First-principles data

formula & space group & system & theory & remark & result & experimental value \\
\hline
HfCa2O4 & Pbca & calculated at 300 K & r2SCAN meta-GGA & - & κ_lat (a axis) 5.5 W/m-K; κL along b 5.1 W/m-K; lattice thermal conductivity along the c axis 4.7 W/m-K & - \\
BaCa2Y6O12 & P-6 & at 300 K & r2SCAN meta-GGA & - & κph 3.4 W/m-K; κL (isotopically pure) 3.4 W/m-K; κ_lat (grain size 100 nm) 2.7 W/m-K; lattice thermal diffusivity αL 1.4 mm²/s; isochoric heat capacity per unit volume 2.38 MJ/(m³ K); mode-heat-capacity-weighted average anharmonic linewidth as a percentage of frequency 3.2 & - \\
Bi2SiO5 & C2/c & calculated at 300 K & r2SCAN meta-GGA & - & κ_lat (a axis) 1.2 W/m-K; κL along b 1.2 W/m-K; lattice thermal conductivity along the c axis 1.2 W/m-K & - \\
NaSr2AlP3 & C2/m & at 300 K & r2SCAN meta-GGA & - & κph 1.2 W/m-K; κL (isotopically pure) 1.2 W/m-K; κ_lat (grain size 100 nm) 0.93 W/m-K; lattice thermal diffusivity αL 0.75 mm²/s; isochoric heat capacity per unit volume 1.58 MJ/(m³ K); mode-heat-capacity-weighted average anharmonic linewidth as a percentage of frequency 3.5 & - \\
ErCoO3 & Pnma & at 300 K & r²SCAN+U & - & κph 11 W/m-K; κL (isotopically pure) 11 W/m-K; κ_lat (grain size 100 nm) 6.3 W/m-K; lattice thermal diffusivity αL 3.6 mm²/s; isochoric heat capacity per unit volume 3.07 MJ/(m³ K); mode-heat-capacity-weighted average anharmonic linewidth as a percentage of frequency 1.3 & - \\
SnCa2SrSe4 & P2/m & calculated at 300 K & r²SCAN+rVV10 & - & κph 1.8 W/m-K; κL (isotopically pure) 1.9 W/m-K; κ_lat (grain size 100 nm) 1.4 W/m-K; lattice thermal diffusivity αL 1.3 mm²/s; isochoric heat capacity per unit volume 1.46 MJ/(m³ K); mode-heat-capacity-weighted average anharmonic linewidth as a percentage of frequency 4.4 & - \\
VAu2 & Immm & at 600 K & r2SCAN meta-GGA & metallic, and in good metals electrons carry most of the heat; by PBEsol, their part is 18 W/(m K) at 300 K; the lattice part leaves out scattering by electrons, so may be too high & κ_lat (a axis) 2.7 W/m-K; κL along b 3.2 W/m-K; lattice thermal conductivity along the c axis 3.3 W/m-K & - \\
Fe3OF5 & C2/m & at 300 K & r²SCAN+U & - & κph 6.5 W/m-K; κL (isotopically pure) 6.5 W/m-K; κ_lat (grain size 100 nm) 5.1 W/m-K; lattice thermal diffusivity αL 2.2 mm²/s; isochoric heat capacity per unit volume 2.96 MJ/(m³ K); mode-heat-capacity-weighted average anharmonic linewidth as a percentage of frequency 2.4 & - \\
AgCu4As3O12 & C2/c & calculated at 300 K & r2SCAN meta-GGA & - & κ_lat (a axis) 1.9 W/m-K; κL along b 1.9 W/m-K; lattice thermal conductivity along the c axis 0.94 W/m-K & - \\
CoZnF6 & R-3 & calculated at 600 K & r²SCAN+U & - & κph 2.8 W/m-K; κL (isotopically pure) 2.8 W/m-K; κ_lat (grain size 100 nm) 2.4 W/m-K; lattice thermal diffusivity αL 0.81 mm²/s; isochoric heat capacity per unit volume 3.47 MJ/(m³ K); mode-heat-capacity-weighted average anharmonic linewidth as a percentage of frequency 6.9 & - \\
Ca6SnO8 & Fm-3m & at 600 K & r2SCAN meta-GGA & - & κph 4.3 W/m-K; κL (isotopically pure) 4.3 W/m-K; κ_lat (grain size 100 nm) 3.1 W/m-K; lattice thermal diffusivity αL 1.6 mm²/s; isochoric heat capacity per unit volume 2.73 MJ/(m³ K); mode-heat-capacity-weighted average anharmonic linewidth as a percentage of frequency 4.2 & - \\
β-NaFeO2-type GaLiS2 & - & calculated at 300 K & r2SCAN meta-GGA & - & κ_lat (a axis) 12 W/m-K; κL along b 11 W/m-K; lattice thermal conductivity along the c axis 14 W/m-K & thermal conductivity 9.108 W/(m K) (along b, 296.7 K, laser flash), thermal conductivity 10.06 W/(m K) (along c, 296.6 K, laser flash) \\
Cr(SO4)F & C2/c & at 300 K & r²SCAN+U & - & κ_lat (a axis) 8.6 W/m-K; κL along b 2.7 W/m-K; lattice thermal conductivity along the c axis 7.4 W/m-K & - \\
FeSnP2O8 & P21/m & calculated at 300 K & r²SCAN+U & - & κ_lat (a axis) 6.1 W/m-K; κL along b 6.3 W/m-K; lattice thermal conductivity along the c axis 5.0 W/m-K & - \\
AlGaMgTe2Se2 & C2 & calculated at 600 K & r²SCAN+rVV10 & - & κph 2.6 W/m-K; κL (isotopically pure) 2.7 W/m-K; κ_lat (grain size 100 nm) 1.8 W/m-K; lattice thermal diffusivity αL 1.8 mm²/s; isochoric heat capacity per unit volume 1.42 MJ/(m³ K); mode-heat-capacity-weighted average anharmonic linewidth as a percentage of frequency 2.2 & - \\
VRbBr3 & P63cm & calculated at 300 K & r²SCAN+U+rVV10 & - & κph 0.62 W/m-K; κL (isotopically pure) 0.63 W/m-K; κ_lat (grain size 100 nm) 0.60 W/m-K; lattice thermal diffusivity αL 0.46 mm²/s; isochoric heat capacity per unit volume 1.35 MJ/(m³ K); mode-heat-capacity-weighted average anharmonic linewidth as a percentage of frequency 7.9 & - \\